Relaxed structures from a DFT study of P on O's site in Y2O3 (Ia-3)

They can include metastable forms and reference structures, such as a clean host or a free molecule. Learned potentials proposed many of the starting structures, and made any amorphous part.

A periodic cell (O47PY32, charge +7), relaxed in r2SCAN with forces of up to 0.35 eV/Å left:
80
Lattice="0 0 -10.6087 0 10.6087 0 10.6087 0 0" pbc="T T T"
Y 5.371 5.342 -10.582
Y 7.96 7.64 -10.561
Y 5.303 0.02 -10.542
Y 7.884 2.402 -10.526
Y 2.799 3.149 -10.49
Y 0.001 5.303 -10.51
Y 2.812 8.206 -10.44
Y 10.569 10.607 -10.162
O 3.686 1.352 -9.641
O 1.495 6.675 -9.552
O 6.825 3.948 -9.542
O 9.125 9.286 -9.477
O 9.524 1.559 -9.203
O 1.077 3.784 -9.206
O 6.375 6.824 -9.209
O 4.287 9.122 -9.172
O 6.653 1.078 -9.095
O 3.962 4.297 -9.094
O 9.24 6.351 -9.099
O 1.409 9.519 -9.076
Y 5.34 2.706 -8.282
Y 10.6 7.868 -8.249
Y 8.197 0.037 -7.878
Y 2.329 5.318 -7.928
Y 7.621 5.317 -7.938
Y 3.046 10.604 -7.916
Y 0.007 2.708 -7.566
Y 5.316 7.926 -7.594
O 9.229 4.251 -6.801
O 3.953 6.331 -6.793
O 6.669 9.548 -6.781
O 1.446 1.076 -6.706
O 4.305 1.512 -6.736
O 6.348 3.812 -6.669
O 1.067 6.803 -6.679
O 9.523 9.068 -6.631
O 9.178 1.325 -6.288
O 1.491 3.946 -6.322
O 6.82 6.684 -6.326
O 3.802 9.256 -6.262
Y 0.087 10.486 -5.572
Y 2.847 2.45 -5.453
Y 5.36 0.034 -5.38
Y 10.593 5.341 -5.394
Y 7.941 3.002 -5.321
Y 5.341 5.319 -5.288
Y 2.713 7.531 -5.337
Y 7.867 8.235 -5.347
O 1.448 9.112 -4.271
O 6.776 1.396 -4.244
O 3.868 3.95 -4.245
O 9.154 6.807 -4.208
O 9.571 3.907 -3.975
O 3.884 1.132 -3.895
O 4.282 6.82 -3.888
O 6.376 9.149 -3.902
O 6.723 4.286 -3.803
O 1.402 6.208 -3.801
O 9.469 9.868 -3.461
O 0.692 1.032 -3.351
Y 5.346 2.735 -2.982
Y 0.089 7.682 -3.01
Y 2.693 10.304 -2.983
Y 8.242 5.378 -2.651
Y 7.355 0.02 -2.627
Y 3.08 5.298 -2.628
P 10.383 0.078 -2.54
Y 10.556 3.059 -2.381
Y 5.346 7.897 -2.265
O 0.669 9.78 -1.653
O 9.512 0.951 -1.609
O 1.453 4.175 -1.44
O 6.737 6.386 -1.447
O 3.846 9.492 -1.431
O 6.395 1.506 -1.347
O 4.33 3.836 -1.345
O 9.662 6.823 -1.325
O 9.109 3.914 -1.082
O 3.851 6.68 -0.998
O 6.766 9.259 -1.006

A periodic cell (O47PY32, charge +6, atomic moments summing to 0.4 μB), relaxed in r2SCAN with forces of up to 0.16 eV/Å left:
80
Lattice="0 0 -10.6087 0 10.6087 0 10.6087 0 0" pbc="T T T"
Y 5.368 5.33 -10.578
Y 7.975 7.648 -10.573
Y 5.303 0.023 -10.534
Y 7.887 2.389 -10.533
Y 2.772 3.105 -10.524
Y 0.013 5.311 -10.503
Y 2.833 8.197 -10.423
Y 0.024 0.067 -10.208
O 3.773 1.383 -9.577
O 6.836 3.945 -9.544
O 1.506 6.685 -9.54
O 9.163 9.303 -9.513
O 9.525 1.569 -9.207
O 1.084 3.793 -9.201
O 6.386 6.821 -9.21
O 4.307 9.122 -9.173
O 6.673 1.069 -9.097
O 3.966 4.293 -9.097
O 9.244 6.371 -9.089
O 1.433 9.537 -9.102
Y 5.34 2.704 -8.285
Y 0.006 7.895 -8.264
Y 3.061 0.006 -7.928
Y 8.227 0.025 -7.9
Y 2.349 5.318 -7.93
Y 7.636 5.314 -7.934
Y 0.014 2.71 -7.571
Y 5.329 7.925 -7.59
O 9.241 4.251 -6.784
O 3.966 6.336 -6.779
O 6.681 9.554 -6.775
O 1.456 1.079 -6.724
O 4.32 1.509 -6.72
O 6.376 3.808 -6.66
O 1.079 6.821 -6.67
O 9.535 9.061 -6.634
O 9.194 1.318 -6.301
O 1.505 3.945 -6.328
O 6.836 6.686 -6.323
O 3.811 9.247 -6.31
Y 0.116 10.479 -5.574
Y 2.854 2.447 -5.462
Y 5.328 0.008 -5.363
Y 0.008 5.332 -5.377
Y 7.968 2.982 -5.301
Y 5.356 5.314 -5.29
Y 2.726 7.567 -5.311
Y 7.884 8.245 -5.335
O 6.75 1.39 -4.253
O 3.872 3.95 -4.253
O 9.164 6.784 -4.213
O 1.491 9.164 -4.213
O 3.858 1.123 -3.891
O 9.621 3.87 -3.942
O 4.302 6.803 -3.893
O 6.362 9.128 -3.908
O 6.739 4.271 -3.796
O 1.427 6.237 -3.817
O 9.371 9.804 -3.513
O 0.507 0.995 -3.443
Y 5.33 2.732 -2.987
Y 0.095 7.687 -3.014
Y 2.598 10.467 -2.807
Y 7.304 0.015 -2.628
P 10.254 0.044 -2.589
Y 3.083 5.307 -2.628
Y 8.272 5.351 -2.639
Y 0.012 3.015 -2.312
Y 5.331 7.896 -2.269
O 9.382 0.907 -1.658
O 0.51 9.732 -1.703
O 6.742 6.377 -1.456
O 4.321 3.839 -1.353
O 1.444 4.291 -1.426
O 3.836 9.489 -1.419
O 6.365 1.512 -1.346
O 9.665 6.813 -1.331
O 9.136 3.895 -1.058
O 3.861 6.679 -0.997
O 6.747 9.249 -1.003

A periodic cell (O47PY32, charge +7), relaxed in r2SCAN with forces of up to 0.27 eV/Å left:
80
Lattice="0 0 -10.6087 0 10.6087 0 10.6087 0 0" pbc="T T T"
Y 2.66 2.922 -10.552
O 6.903 3.898 -9.651
O 1.454 6.74 -9.676
O 9.147 9.177 -9.593
O 3.877 1.337 -9.356
O 9.606 1.442 -9.275
O 4.251 9.045 -9.261
O 6.792 0.951 -9.229
O 6.357 6.751 -9.247
O 1.099 3.859 -9.086
O 9.223 6.299 -9.107
O 1.364 9.556 -9.127
O 3.997 4.196 -8.908
Y 5.581 2.604 -8.593
Y 10.57 7.909 -8.329
Y 2.299 5.497 -8.222
Y 7.64 5.295 -7.986
Y 2.97 10.405 -8.049
Y 8.32 10.533 -8.02
Y 10.455 2.625 -7.714
Y 5.32 7.857 -7.649
O 9.195 4.167 -6.794
O 6.658 9.533 -6.838
O 1.361 1.002 -6.695
O 6.141 3.589 -6.651
O 1.075 6.6 -6.742
O 9.579 9.048 -6.694
O 3.988 6.074 -6.589
O 9.116 1.296 -6.355
O 6.847 6.668 -6.387
O 3.81 9.155 -6.391
Y 4.011 3.874 -6.278
O 1.72 3.335 -6.017
O 3.55 1.597 -5.698
P 2.032 1.869 -5.599
Y 7.943 2.885 -5.297
Y 10.545 5.256 -5.267
Y 2.603 7.54 -5.283
Y 8.008 8.245 -5.334
Y 5.387 10.369 -5.343
Y 10.449 10.425 -5.291
Y 5.675 5.786 -4.779
O 6.547 1.325 -4.271
O 9.094 6.588 -4.287
O 1.445 9.205 -4.293
O 1.442 1.527 -4.23
O 4.118 4.17 -4.203
O 9.635 3.671 -3.972
O 6.333 8.998 -3.979
O 6.841 4.212 -3.76
O 1.348 6.266 -3.828
O 4.172 6.968 -3.805
O 9.193 9.487 -3.813
Y 10.585 7.868 -2.986
Y 5.44 2.81 -2.916
Y 7.592 10.577 -2.662
Y 8.404 5.24 -2.587
Y 2.97 5.319 -2.573
Y 2.23 10.447 -2.605
Y 0.069 2.677 -2.309
Y 5.305 7.987 -2.211
O 9.293 1.008 -1.613
O 6.675 6.291 -1.581
O 3.937 9.671 -1.583
O 6.356 1.48 -1.399
O 1.426 4.211 -1.403
O 9.585 6.748 -1.362
O 1.055 9.09 -1.433
O 4.251 3.765 -1.298
O 1.552 1.332 -1.13
O 9.234 3.843 -1.07
O 3.83 6.679 -0.983
O 6.811 9.228 -1.049
Y 8.053 2.239 -0.119
Y 2.65 8.298 -0.054
Y 10.59 10.555 -0.056
Y 5.341 5.308 -0.029
Y 10.59 5.264 -0.003
Y 7.972 7.587 -0.021
Y 5.341 10.572 -0.013

A periodic cell (O47PY32, charge +3), relaxed in r2SCAN with forces of up to 0.31 eV/Å left:
80
Lattice="0 0 -10.6087 0 10.6087 0 10.6087 0 0" pbc="T T T"
Y 2.709 3.001 -10.564
Y 7.954 7.601 -10.603
Y 10.604 5.338 -10.536
O 3.815 1.368 -9.561
O 6.818 3.911 -9.581
O 1.541 6.687 -9.563
O 9.172 9.186 -9.627
O 9.587 1.476 -9.288
O 6.675 1.021 -9.175
O 6.346 6.78 -9.237
O 4.264 9.11 -9.227
O 1.09 3.821 -9.055
O 3.955 4.268 -9.114
O 9.243 6.347 -9.073
O 1.391 9.58 -9.101
Y 5.353 2.638 -8.344
Y 0.014 7.965 -8.338
Y 8.202 10.498 -8.073
Y 7.603 5.296 -7.968
Y 2.377 5.389 -8.046
Y 3.012 10.588 -7.959
Y 10.492 2.572 -7.623
Y 5.292 7.919 -7.622
O 9.222 4.252 -6.755
O 3.928 6.318 -6.756
O 6.657 9.502 -6.813
O 1.41 1.107 -6.68
O 4.369 1.447 -6.724
O 6.332 3.791 -6.684
O 1.096 6.764 -6.722
O 9.552 9.016 -6.706
O 8.887 1.226 -6.557
O 6.82 6.663 -6.354
O 3.807 9.22 -6.346
O 1.16 3.699 -5.674
Y 10.493 10.51 -5.456
Y 2.96 2.293 -5.359
Y 7.891 2.893 -5.4
Y 10.479 5.596 -5.383
Y 5.367 5.331 -5.273
Y 2.676 7.633 -5.281
Y 7.902 8.292 -5.302
Y 5.346 10.537 -5.314
P 0.219 2.694 -4.736
O 6.781 1.345 -4.258
O 3.886 3.936 -4.284
O 1.465 9.354 -4.273
O 9.047 6.696 -4.193
O 9.815 3.744 -3.911
O 4.249 6.795 -3.911
O 6.345 9.093 -3.916
O 9.229 9.591 -3.855
O 3.875 1.056 -3.837
O 6.8 4.205 -3.819
O 1.329 6.407 -3.829
Y 5.355 2.66 -2.971
Y 10.596 8.006 -2.958
Y 2.976 5.306 -2.656
Y 8.285 5.33 -2.584
Y 2.395 10.527 -2.599
Y 7.619 10.592 -2.644
Y 5.325 7.928 -2.301
Y 0.032 2.702 -1.997
O 9.258 1.039 -1.501
O 6.703 6.323 -1.504
O 3.945 9.54 -1.511
O 6.355 1.475 -1.39
O 4.258 3.806 -1.389
O 1.402 4.299 -1.36
O 1.091 9.104 -1.374
O 9.588 6.793 -1.345
O 1.546 1.371 -1.113
O 9.127 3.945 -1.005
O 3.82 6.664 -1.048
O 6.804 9.213 -1.035
Y 7.936 2.281 -0.004
Y 5.321 5.292 -0.017
Y 2.692 8.289 0
Y 0.018 10.57 -0.003
Y 5.306 10.595 -0.013

A periodic cell (O95PY64, charge +7), relaxed in r2SCAN:
160
Lattice="-10.6087 -10.6087 0 -10.6087 0 -10.6087 0 -10.6087 -10.6087" pbc="T T T"
O -12.14 -12.005 -20.148
O -14.895 -14.443 -19.84
O -17.3 -16.966 -19.721
Y -13.627 -15.926 -18.562
Y -12.984 -10.625 -18.603
Y -15.936 -13.299 -18.218
Y -10.629 -7.943 -18.221
O -17.298 -14.885 -17.386
O -14.56 -11.691 -17.402
O -16.911 -19.714 -17.325
O -14.898 -17.402 -17.279
O -11.71 -12.184 -17.26
O -9.164 -9.529 -17.278
O -14.427 -14.556 -16.957
O -19.738 -17.286 -16.939
O -12.054 -9.318 -16.906
Y -10.544 -10.75 -16.227
Y -18.372 -18.765 -16.088
Y -13.376 -13.006 -15.995
Y -13.283 -18.226 -15.9
Y -15.917 -15.903 -15.896
Y -18.577 -13.604 -15.886
O -9.204 -12.136 -14.918
O -14.445 -9.255 -14.883
O -14.455 -19.83 -14.849
O -17.389 -17.263 -14.85
O -12.082 -14.455 -14.846
O -11.656 -6.771 -14.606
O -11.677 -17.382 -14.534
O -9.212 -14.993 -14.458
O -16.953 -14.403 -14.514
O -14.811 -12.117 -14.525
O -6.769 -9.476 -14.502
O -14.536 -16.939 -14.394
O -19.869 -14.924 -14.393
O -11.761 -11.374 -14.093
O -9.931 -9.61 -13.984
Y -10.557 -13.574 -13.661
Y -7.917 -10.969 -13.657
Y -15.884 -18.523 -13.579
Y -18.194 -15.87 -13.258
Y -13.886 -10.614 -13.254
Y -12.998 -5.242 -13.3
Y -12.935 -15.947 -13.235
P -10.844 -10.562 -13.18
Y -3.008 -10.617 -13.248
Y -10.69 -7.585 -13
Y -10.622 -18.585 -12.921
Y -15.939 -13.283 -12.881
Y -5.279 -13.34 -12.926
O -9.951 -11.459 -12.301
O -11.712 -9.695 -12.247
O -12.015 -20.177 -12.08
O -9.244 -16.966 -12.086
O -14.497 -14.843 -12.075
O -6.823 -11.766 -12.075
O -17.279 -11.649 -12.08
O -9.178 -6.465 -12.085
O -11.56 -14.382 -11.95
O -20.186 -12.119 -11.952
O -14.809 -9.113 -11.976
O -4.309 -9.134 -11.978
O -6.317 -6.755 -11.971
O -11.681 -3.863 -11.979
O -3.88 -12.008 -11.654
O -12.127 -6.742 -11.708
O -12.129 -17.284 -11.645
O -6.801 -14.581 -11.649
O -17.4 -14.528 -11.625
O -14.423 -11.976 -11.619
Y -7.979 -18.255 -10.607
Y -10.613 -15.975 -10.572
Y -15.86 -15.878 -10.598
Y -13.264 -13.615 -10.591
Y -18.583 -12.916 -10.594
Y -5.309 -10.61 -10.616
Y -0.02 -10.61 -10.6
Y -2.665 -8.302 -10.608
Y -15.937 -5.332 -10.603
Y -10.641 -5.278 -10.56
Y -13.291 -2.997 -10.6
Y -15.956 -10.628 -10.55
Y -13.367 -8.233 -10.527
Y -7.824 -7.456 -10.503
Y -7.797 -13.06 -10.444
Y -10.653 -10.634 -10.182
O -6.963 -9.276 -9.688
O -14.424 -6.679 -9.565
O -3.826 -6.69 -9.551
O -9.147 -3.951 -9.579
O -9.117 -14.561 -9.543
O -12.093 -11.951 -9.53
O -17.418 -9.247 -9.541
O -11.694 -9.062 -9.253
O -9.566 -17.433 -9.203
O -14.854 -14.399 -9.217
O -16.973 -12.105 -9.187
O -6.328 -12.121 -9.21
O -9.198 -11.744 -9.163
O -1.09 -9.129 -9.191
O -9.57 -6.836 -9.249
O -11.993 -14.862 -9.101
O -3.998 -9.589 -9.116
O -14.541 -9.546 -9.105
O -6.669 -6.33 -9.101
O -12.011 -4.298 -9.128
O -9.263 -1.043 -9.034
Y -5.293 -7.954 -8.286
Y -15.924 -7.936 -8.31
Y -10.637 -2.693 -8.33
Y -10.63 -13.344 -8.235
Y -18.205 -10.64 -7.957
Y -3.002 -5.314 -7.952
Y -8.288 -15.931 -7.948
Y -12.997 -10.6 -7.863
Y -7.615 -10.617 -7.923
Y -8.33 -5.312 -7.948
Y -10.623 -7.947 -7.578
Y -5.311 -2.686 -7.601
O -14.565 -11.67 -6.798
O -9.271 -9.606 -6.849
O -12.016 -6.36 -6.803
O -1.393 -6.385 -6.809
O -6.689 -4.299 -6.825
O -9.555 -14.421 -6.673
O -11.693 -12.116 -6.687
O -6.372 -9.145 -6.722
O -4.273 -6.835 -6.694
O -9.595 -3.844 -6.705
O -6.817 -12.004 -6.352
O -9.136 -6.707 -6.358
O -12.133 -9.235 -6.35
O -3.828 -3.946 -6.34
O -6.835 -1.365 -6.244
Y -10.634 -15.851 -5.354
Y -15.837 -10.596 -5.36
Y -10.631 -5.376 -5.355
Y -7.932 -3.119 -5.38
Y -13.283 -12.934 -5.283
Y -10.63 -10.634 -5.28
Y -5.354 -10.617 -5.342
Y -7.979 -8.328 -5.3
Y -2.689 -7.642 -5.349
Y -5.305 -5.336 -5.315
O -6.797 -6.72 -4.275
O -1.523 -3.929 -4.259
O -9.141 -12.009 -4.241
O -9.577 -9.125 -3.938
O -6.373 -3.838 -3.924
O -4.335 -1.477 -3.92
O -12.021 -11.673 -3.802
O -6.678 -9.594 -3.819
O -3.922 -6.38 -3.842
Y -10.622 -13.264 -2.97
Y -5.337 -7.949 -3.017
Y -8.316 -10.62 -2.64
Y -7.6 -5.388 -2.645
O -3.948 -4.285 -1.494
O -6.343 -6.843 -1.371
O -9.143 -9.245 -1.037

A periodic cell (O95PY64, charge +6, atomic moments summing to 0.4 μB), relaxed in r2SCAN:
160
Lattice="-10.6087 -10.6087 0 -10.6087 0 -10.6087 0 -10.6087 -10.6087" pbc="T T T"
O -12.137 -11.997 -20.152
O -14.897 -14.439 -19.845
O -17.296 -16.96 -19.73
Y -13.627 -15.918 -18.566
Y -12.971 -10.616 -18.598
Y -15.927 -13.294 -18.217
Y -10.623 -7.941 -18.227
O -17.296 -14.879 -17.397
O -14.555 -11.682 -17.405
O -16.902 -19.72 -17.33
O -14.897 -17.397 -17.286
O -11.704 -12.181 -17.257
O -9.158 -9.525 -17.3
O -19.725 -17.285 -16.953
O -14.421 -14.545 -16.955
O -12.039 -9.315 -16.917
Y -10.519 -10.749 -16.224
Y -18.366 -18.772 -16.1
Y -13.369 -12.987 -15.983
Y -13.287 -18.231 -15.907
Y -15.916 -15.9 -15.903
Y -18.58 -13.599 -15.899
O -14.471 -19.836 -14.861
O -17.392 -17.263 -14.864
O -12.082 -14.457 -14.857
O -9.148 -12.069 -14.85
O -14.46 -9.246 -14.899
O -11.605 -6.794 -14.57
O -11.677 -17.381 -14.544
O -9.206 -14.977 -14.46
O -16.955 -14.403 -14.526
O -14.855 -12.125 -14.541
O -6.792 -9.492 -14.511
O -14.541 -16.944 -14.4
O -19.857 -14.9 -14.415
O -11.881 -11.435 -14.147
O -10.138 -9.635 -14.081
Y -10.556 -13.555 -13.667
Y -15.899 -18.526 -13.587
Y -8.04 -10.772 -13.45
Y -18.199 -15.865 -13.263
Y -13.956 -10.613 -13.26
Y -3.01 -10.615 -13.261
Y -12.97 -5.257 -13.292
Y -12.934 -15.943 -13.243
P -10.998 -10.586 -13.227
Y -10.623 -18.581 -12.93
Y -15.95 -13.292 -12.883
Y -5.289 -13.322 -12.936
Y -10.628 -7.62 -12.927
O -10.131 -11.505 -12.346
O -11.87 -9.725 -12.296
O -12.014 -20.175 -12.091
O -9.243 -16.962 -12.098
O -14.5 -14.846 -12.085
O -6.824 -11.763 -12.07
O -17.289 -11.647 -12.091
O -9.196 -6.338 -12.069
O -11.563 -14.395 -11.969
O -20.19 -12.113 -11.964
O -14.855 -9.102 -11.977
O -4.307 -9.127 -11.987
O -6.335 -6.76 -11.982
O -11.68 -3.847 -11.98
O -12.124 -17.284 -11.654
O -6.795 -14.579 -11.654
O -3.876 -11.998 -11.661
O -12.109 -6.746 -11.688
O -17.403 -14.526 -11.63
O -14.45 -11.983 -11.62
Y -7.977 -18.246 -10.616
Y -10.612 -15.968 -10.584
Y -15.874 -15.891 -10.599
Y -13.254 -13.601 -10.602
Y -18.59 -12.916 -10.604
Y -15.967 -10.625 -10.556
Y -5.3 -10.595 -10.609
Y -0.021 -10.606 -10.608
Y -2.663 -8.3 -10.615
Y -15.927 -5.328 -10.615
Y -10.631 -5.265 -10.557
Y -13.292 -2.99 -10.609
Y -13.367 -8.242 -10.546
Y -7.865 -7.515 -10.546
Y -7.778 -13.058 -10.44
Y -10.602 -10.567 -10.233
O -9.113 -14.555 -9.556
O -12.066 -11.931 -9.564
O -6.875 -9.246 -9.622
O -14.419 -6.68 -9.571
O -3.821 -6.687 -9.56
O -9.143 -3.935 -9.564
O -17.421 -9.238 -9.548
O -11.706 -9.053 -9.258
O -9.564 -17.425 -9.214
O -14.846 -14.401 -9.231
O -16.977 -12.108 -9.209
O -6.311 -12.115 -9.211
O -9.183 -11.724 -9.192
O -1.08 -9.121 -9.202
O -9.568 -6.821 -9.246
O -11.987 -14.855 -9.112
O -3.972 -9.584 -9.121
O -14.547 -9.547 -9.117
O -6.681 -6.337 -9.12
O -12.016 -4.277 -9.119
O -9.263 -1.034 -9.047
Y -10.626 -13.318 -8.265
Y -5.3 -7.951 -8.301
Y -15.922 -7.934 -8.316
Y -10.631 -2.686 -8.323
Y -8.288 -15.925 -7.956
Y -18.203 -10.637 -7.971
Y -8.313 -5.307 -7.951
Y -2.993 -5.315 -7.959
Y -12.985 -10.605 -7.894
Y -7.606 -10.601 -7.939
Y -10.625 -7.936 -7.592
Y -5.306 -2.683 -7.615
O -9.268 -9.595 -6.861
O -14.561 -11.664 -6.801
O -12.017 -6.353 -6.806
O -1.381 -6.381 -6.804
O -6.682 -4.289 -6.814
O -9.56 -14.419 -6.689
O -11.684 -12.11 -6.7
O -6.373 -9.132 -6.714
O -4.251 -6.837 -6.692
O -9.578 -3.817 -6.687
O -6.817 -11.998 -6.367
O -12.134 -9.233 -6.362
O -9.14 -6.697 -6.363
O -3.818 -3.944 -6.354
O -6.824 -1.378 -6.311
Y -5.361 -10.61 -5.355
Y -10.627 -5.36 -5.361
Y -10.621 -15.863 -5.344
Y -13.275 -12.935 -5.297
Y -15.873 -10.627 -5.344
Y -10.629 -10.626 -5.294
Y -7.981 -8.317 -5.31
Y -2.66 -7.642 -5.332
Y -5.29 -5.333 -5.324
Y -7.914 -3.072 -5.349
O -9.139 -11.998 -4.255
O -6.796 -6.712 -4.284
O -1.515 -3.936 -4.264
O -9.579 -9.118 -3.947
O -6.351 -3.852 -3.928
O -4.312 -1.491 -3.929
O -12.015 -11.668 -3.814
O -6.683 -9.586 -3.826
O -3.905 -6.378 -3.838
Y -10.619 -13.262 -2.983
Y -5.342 -7.935 -3.03
Y -8.317 -10.615 -2.651
Y -7.596 -5.376 -2.654
O -3.943 -4.281 -1.504
O -6.344 -6.831 -1.381
O -9.141 -9.24 -1.046

A periodic cell (O95PY64, charge +7), relaxed in r2SCAN:
160
Lattice="-10.6087 -10.6087 0 -10.6087 0 -10.6087 0 -10.6087 -10.6087" pbc="T T T"
O -12.139 -11.995 -20.158
O -14.897 -14.444 -19.83
O -17.241 -16.978 -19.466
Y -13.598 -15.886 -18.579
Y -12.981 -10.626 -18.598
Y -10.781 -7.94 -18.314
Y -15.904 -13.248 -18.233
O -14.557 -11.68 -17.414
O -15.09 -17.607 -17.264
O -11.671 -12.101 -17.292
O -9.241 -9.544 -17.295
O -17.24 -15.102 -17.18
O -14.38 -14.518 -16.974
O -12.074 -9.253 -16.967
Y -17.201 -17.273 -16.903
O -19.493 -17.814 -16.619
O -17.662 -19.537 -16.284
P -8.575 -8.67 -16.197
Y -13.24 -18.259 -15.893
Y -18.628 -13.596 -15.874
Y -13.255 -12.899 -15.916
Y -10.781 -10.754 -15.913
Y -15.963 -10.648 -15.895
Y -15.554 -15.34 -15.357
O -14.67 -19.807 -14.868
O -12.145 -14.543 -14.858
O -9.161 -11.95 -14.901
O -14.441 -9.286 -14.863
O -17.098 -16.975 -14.831
O -9.179 -9.014 -14.833
O -11.621 -6.859 -14.573
O -11.639 -17.442 -14.515
O -14.876 -12.216 -14.526
O -14.397 -16.921 -14.365
O -19.883 -14.904 -14.434
O -9.252 -14.881 -14.397
O -17.074 -14.198 -14.389
O -12.006 -11.665 -14.408
Y -10.63 -13.311 -13.604
Y -15.779 -18.342 -13.536
Y -3.023 -10.601 -13.253
Y -12.814 -15.915 -13.188
Y -18.263 -15.837 -13.184
Y -8.383 -10.725 -13.22
Y -13.634 -10.624 -13.249
Y -12.948 -5.327 -13.249
Y -10.588 -18.586 -12.892
Y -5.306 -13.287 -12.939
Y -10.605 -7.874 -12.908
Y -15.95 -13.175 -12.774
O -6.673 -11.557 -12.252
O -14.56 -14.883 -12.17
O -11.945 -9.567 -12.182
O -12.011 -20.176 -12.112
O -9.241 -6.329 -12.085
O -9.216 -16.985 -12.001
O -11.625 -14.41 -11.956
O -20.209 -12.118 -11.968
O -9.549 -12.076 -12.039
O -17.326 -11.605 -12.009
O -14.874 -9.136 -11.955
O -4.287 -9.073 -12.012
O -6.384 -6.768 -11.991
O -11.695 -3.828 -11.979
O -9.103 -9.224 -11.804
O -3.833 -11.977 -11.69
O -12.059 -6.711 -11.699
O -12.074 -17.304 -11.606
O -17.43 -14.521 -11.587
O -6.789 -14.515 -11.629
O -14.425 -11.971 -11.597
Y -13.167 -8.347 -10.695
Y -10.648 -15.914 -10.608
Y -13.262 -13.61 -10.596
Y -18.626 -12.944 -10.603
Y -7.932 -12.86 -10.647
Y -15.902 -10.643 -10.589
Y -10.597 -10.598 -10.613
Y -5.307 -10.578 -10.608
Y -2.688 -8.29 -10.616
Y -7.968 -7.615 -10.588
Y -10.624 -5.302 -10.588
Y -5.318 -5.305 -10.574
Y -13.284 -2.984 -10.618
Y -7.977 -18.258 -10.545
O -9.135 -14.444 -9.68
O -12.068 -11.995 -9.596
O -6.828 -9.248 -9.576
O -14.343 -6.678 -9.641
O -3.82 -6.681 -9.556
O -9.164 -3.926 -9.54
O -6.337 -12.124 -9.268
O -17.362 -9.227 -9.309
O -14.871 -14.417 -9.235
O -17.007 -12.128 -9.206
O -9.227 -11.651 -9.156
O -14.436 -9.631 -9.172
O -11.619 -9.138 -9.25
O -1.07 -9.105 -9.24
O -9.589 -6.81 -9.226
O -9.517 -17.311 -9.075
O -11.983 -14.867 -9.099
O -3.947 -9.565 -9.136
O -6.699 -6.358 -9.112
O -12.033 -4.278 -9.103
O -9.288 -1.03 -9.066
Y -15.649 -7.977 -8.585
Y -10.646 -13.226 -8.316
Y -5.331 -7.963 -8.278
Y -10.651 -2.7 -8.296
Y -8.333 -15.668 -8.204
Y -18.268 -10.782 -8.03
Y -12.856 -10.633 -7.971
Y -7.632 -10.61 -7.95
Y -8.318 -5.322 -7.945
Y -3.01 -5.307 -7.949
Y -10.608 -7.967 -7.601
Y -5.31 -2.717 -7.618
O -14.548 -11.625 -6.814
O -9.255 -9.585 -6.784
O -12.084 -6.382 -6.764
O -1.338 -6.365 -6.808
O -6.705 -4.249 -6.78
O -9.539 -14.566 -6.733
O -11.646 -12.137 -6.674
O -6.361 -9.157 -6.667
O -4.253 -6.809 -6.671
O -9.596 -3.812 -6.663
O -6.819 -12.08 -6.389
O -12.146 -9.258 -6.322
O -9.147 -6.693 -6.341
O -3.833 -3.929 -6.343
O -6.813 -1.317 -6.33
Y -15.81 -10.751 -5.353
Y -13.24 -12.953 -5.315
Y -10.612 -10.606 -5.27
Y -7.969 -8.313 -5.288
Y -2.704 -7.655 -5.287
Y -10.623 -5.332 -5.303
Y -5.327 -5.335 -5.284
Y -7.977 -3.029 -5.294
Y -0.083 -5.279 -5.245
O -1.511 -3.969 -4.271
O -9.155 -12.01 -4.24
O -6.816 -6.701 -4.202
O -4.303 -1.484 -3.973
O -9.562 -9.139 -3.888
O -6.374 -3.826 -3.91
O -12.038 -11.675 -3.806
O -6.692 -9.602 -3.793
O -3.931 -6.393 -3.796
Y -10.649 -13.258 -2.965
Y -5.333 -7.986 -2.965
Y -8.315 -10.619 -2.632
Y -7.637 -5.329 -2.62
O -3.947 -4.277 -1.498
O -6.364 -6.844 -1.258
O -9.103 -9.248 -0.953
Y -5.293 -5.264 -0.034
Y -0.061 -0.033 -0.03

A periodic cell (O47PY32, charge +7), relaxed in r2SCAN with forces of up to 0.22 eV/Å left:
80
Lattice="0 0 -10.6087 0 10.6087 0 10.6087 0 0" pbc="T T T"
Y 5.359 10.547 -10.588
Y 10.524 10.481 -10.559
Y 8.033 2.306 -10.54
Y 10.535 5.339 -10.537
Y 5.379 5.41 -10.503
Y 2.68 8.264 -10.535
Y 2.527 3.02 -10.351
O 3.742 1.341 -9.608
O 6.803 3.917 -9.592
O 1.466 6.696 -9.589
O 9.113 9.226 -9.594
O 9.647 1.453 -9.237
O 0.977 3.832 -9.15
O 3.905 4.231 -9.24
O 6.345 6.797 -9.227
O 4.267 9.114 -9.219
O 6.698 1.035 -9.133
O 9.203 6.377 -9.088
O 1.377 9.581 -9.11
Y 5.354 2.637 -8.362
Y 0.001 7.929 -8.302
Y 7.645 5.29 -7.979
Y 2.318 5.39 -7.995
Y 3.009 10.538 -7.969
Y 8.287 10.597 -7.992
Y 10.562 2.657 -7.595
Y 5.31 7.956 -7.639
O 9.222 4.239 -6.795
O 3.96 6.331 -6.812
O 6.704 9.544 -6.83
O 4.348 1.46 -6.708
O 6.291 3.811 -6.689
O 1.063 6.803 -6.692
O 9.541 9.084 -6.728
O 1.411 1.082 -6.649
O 9.115 1.335 -6.355
O 1.555 3.99 -6.425
O 6.83 6.691 -6.388
O 3.847 9.226 -6.303
Y 2.729 2.415 -5.713
Y 10.519 10.445 -5.46
Y 7.963 2.972 -5.394
Y 5.451 5.44 -5.402
Y 2.663 7.571 -5.352
Y 5.444 10.522 -5.43
Y 10.6 5.323 -5.331
Y 7.965 8.268 -5.326
O 9.11 6.685 -4.276
O 1.499 9.28 -4.338
O 6.785 1.33 -4.237
O 9.536 3.777 -3.971
O 6.339 9.072 -3.952
O 6.661 4.293 -3.854
O 4.177 6.556 -3.896
O 9.248 9.574 -3.871
O 1.305 6.441 -3.808
O 2.027 3.325 -3.681
O 3.704 1.533 -3.581
Y 10.527 7.968 -2.994
Y 5.793 2.62 -2.889
P 2.847 2.502 -2.703
Y 8.292 5.375 -2.674
Y 2.47 10.161 -2.681
Y 7.697 10.515 -2.634
Y 2.711 5.532 -2.51
Y 10.447 2.86 -2.29
Y 5.374 7.843 -2.35
O 3.821 3.38 -1.896
O 1.955 1.636 -1.795
O 9.4 1.063 -1.533
O 6.677 6.278 -1.476
O 4.03 9.442 -1.523
O 9.559 6.822 -1.38
O 1.123 9.159 -1.388
O 6.49 1.458 -1.32
O 1.336 4.252 -1.284
O 9.063 3.955 -1.074
O 6.818 9.188 -1.08
O 3.809 6.614 -0.996
Y 7.958 7.609 -0.001
